[r2SCAN] EuTaO2N (space group P4/mmm): max. atomic moment = 6.73 μ_B, magnetisation μ0M = 0.00 T, modulus of the electron spin polarization P(EF) = 0.0 %, min(E_non-FM) − EFM = -7 meV per magnetic atom
[r2SCAN+rVV10] HfThTe5 (space group P21/m): energy cost of exfoliation per unit area (ΔE_exf) = 21.6 meV/Å^2
[HSEsol] TmAgTe2 (space group P-3m1): ρ = 8.12 g/cc; vs experimental value: TmAgTe2 (trigonal, CuScS2 type, P3m1): density = 7.93 g/cm³ (X-ray)
[r2SCAN] SrCrSb (space group Pnma): theoretical minimum direct band gap = 0.40 eV
[PBE] NiHoBC (space group P4/nmm) (remark: 4f moments left out): net spin moment = 0.00 μB/atom
[r2SCAN] RhPdF6 (space group R-3): bulk modulus B0 = 55 GPa
[r2SCAN+rVV10] Pd2SeSCl2 (space group Cm): E_f = -0.53 eV atom⁻¹
[r2SCAN] In2Cd4Li7P7 (space group Cm): volume per atom = 19.6 Å³/atom
[PET-MAD, by classical dynamics at 300 K] TaBeB2 (space group Pnma), temperature: 1600: coefficient of linear thermal expansion (CLTE) at 300 K from MD simulations using a universal machine-learning potential = 9.2 ppm/°C
[r2SCAN+D4] SbF3 (space group Ama2): electron band mass = 1.55 m0
[r2SCAN] W2MgO6 (space group P42/mnm): E_f = -2.42 eV atom⁻¹
[r2SCAN] NbRbO3 (space group Cmcm): E_f = -2.69 eV atom⁻¹
[r2SCAN+rVV10] RbClO4 (space group I-4): E_f = -0.78 eV atom⁻¹; vs experimental value: RbClO4 (Pnma): formation enthalpy = -103.87 kcal/mol (298 K)
[r2SCAN] MnCrAs (space group P4/nmm): ρ = 5.69 g/cc, cohesive energy per atom = 3.44 eV atom⁻¹
[G0W0 with the Bethe-Salpeter equation (from r2SCAN)] SnZrCl6 (space group P-31c): theoretical optical band gap (G0W0-BSE) = 3.62 eV, energy of the lowest-lying direct excitonic state at the G₀W₀+BSE level = 3.65 eV, theoretical exciton binding energy included in the optical gap = 1.10 eV
[PBE] C-type Er2Si2O7: E_f = -3.24 eV atom⁻¹
[r2SCAN] CrAgS2 (space group R-3m) (remark: the magnetic order is undecided): max. atomic moment = 2.70 μ_B, magnetisation μ0M = 0.00 T, min(E_non-FM) − EFM = -0.4 meV per magnetic atom; vs experimental value: CrAgS2 (R3m): ordered moment = 2.66 μB (for Cr, at 1.5 K, by neutron diffraction, on a powder)
[r2SCAN+rVV10] CsYC2N4 (space group R-3m): net spin moment = 0.00 μB/atom
[r2SCAN+rVV10] Sn2InRbSe6 (space group P1): ρ = 4.83 g/cc, E_hull (compound itself excluded from the hull) = 9 meV/atom, cohesive energy per atom = 3.37 eV atom⁻¹; vs experimental value: Sn2InRbSe6 (trigonal): density = 4.832 g/cm³ (X-ray density)
[r2SCAN+rVV10] TlEuI3 (space group Cmcm) (remark: the magnetic order is undecided): net spin moment = 1.40 μB/atom
[HSE06] BaFe2O4 (space group P6322): net spin moment = 0.00 μB/atom
[r2SCAN+rVV10] CrWO4 (space group C2/m): E_f = -2.40 eV atom⁻¹
[r2SCAN+U] USc2LaO6 (space group Pmc21): ρ = 7.06 g/cc, E_hull (compound itself excluded from the hull) = 23 meV/atom
[HSEsol] NaK5S3 (space group I-4m2): net spin moment = 0.00 μB/atom